DFT results

r²SCAN with spin-orbit coupling, self-consistent gives Co3Pt4Sb (space group P4/mmm) a magnetic anisotropy energy density K calculated self-consistently with r²SCAN of -1.30 MJ/m³ and a MCA energy per magnetic atom calculated self-consistently with r²SCAN of -0.312 meV.
r²SCAN+U+rVV10 gives VN2O7 (space group P21/c) a cell volume per atom of 13 Å^3/atom.
r2SCAN meta-GGA predicts that Nb4SiC2 (space group Cmcm) has a D_calc of 7.37 g/cm³, a formation energy with respect to competing phases of 53 meV atom⁻¹, an E_coh per atom of 7.18 eV per atom and a density of states at the Fermi level of 0.36 per eV per atom.
r²SCAN+rVV10 predicts that Nb2Ni3P4 (space group P-3m1) has a cell volume per atom of 14 Å^3/atom.
r²SCAN+U predicts that CuB2O4 (space group P42/mcm) has a cell volume per atom of 8 Å^3/atom. Experiment gives CuB2O4 (I-42d) a volume of 8.82 Å³/atom (diffraction).
r2SCAN meta-GGA predicts that CaTiF6 (space group Fm-3m) has a net spin moment of 0.0 μB per atom.
r²SCAN+U gives Ti7Tc3O20 (space group I41md) a calculated direct band gap of 1.09 eV.
r2SCAN meta-GGA gives brookite (TiO2) a bulk elastic modulus of 215 GPa. Experiment gives TiO2 (phase not stated) a bulk modulus of 208 GPa.
r2SCAN meta-GGA gives MgB2O4 (space group C2/c) a ΔE_f of -2.7 eV per atom.
PBEsol+DMFT at 600 K with a fixed double counting gives V3SiC2 (space group P63/mmc) a spectral weight on magnetic ions normalised to the total at the poorer edge of the DMFT energy gap, assigned 0 if there is no gap or a broad band sets it of 0.00 %.
r²SCAN+U+rVV10 gives MoF4 (space group P21/c) a ΔE_f of -2.6 eV per atom.
r2SCAN meta-GGA predicts that Ni5Ga2P (space group Pbam) has a bulk elastic modulus of 176 GPa.
r2SCAN meta-GGA predicts that SmAsS (space group Pnma) (remark: 4f moments left out) has a net spin moment of 0.0 μB per atom.
r²SCAN+rVV10 gives the (011) HfAsTe surface (space group Immm) a specific surface energy of 0.6 J m⁻².
r²SCAN+U+rVV10 predicts that Co(CO3)F (space group Pnma) has a ΔE_f of -1.5 eV per atom.
r²SCAN+rVV10 predicts that Ag2SbXeF11 (space group C2/c) has a bulk elastic modulus of 25 GPa.
r2SCAN meta-GGA predicts that Hf2SiO6 (space group P-1) has a D_calc of 7.99 g/cm³ and a formation energy with respect to competing phases of 48 meV atom⁻¹.
HSE06 hybrid DFT gives Al2SbAs (space group P-4m2) a calculated E_g of 1.3 eV.
r²SCAN+rVV10 gives NiGa2Sb3 (space group Pm) a D_calc of 6.38 g/cm³, a formation energy with respect to competing phases of 74 meV atom⁻¹, an E_coh per atom of 3.39 eV per atom and a density of states at the Fermi level of 0.21 per eV per atom.
DFT (PBEsol) predicts that NaSc2Ti2VN6 (space group P-3m1) has a net spin moment of 0.0 μB per atom.
r²SCAN+DMFT on the frontier bands at 600 K, paramagnetic gives Sr3Er2Ru12O36 (space group P-3m1) (bands: r2scan, kelvin: 600) (remark: 4f levels left out; 4f moments left out) a paramagnetic gap from DMFT on the frontier bands of 1.8 eV and a long-lived local moment along one axis from paramagnetic DMFT on the frontier bands of 2.9 Bohr magnetons.
r2SCAN meta-GGA predicts that the (112) HfTi2Mn8Zn surface (space group Cm) has a specific surface energy of 2.0 J m⁻².
r2SCAN meta-GGA predicts that Ba3SrZr2Re2O12 (space group Pn-3m) has a D_calc of 7.47 g/cm³, a formation energy with respect to competing phases of 23 meV atom⁻¹ and an E_coh per atom of 6.38 eV per atom.
r2SCAN meta-GGA predicts that GaB (space group P-1) has a ΔE_f of 0.1 eV per atom.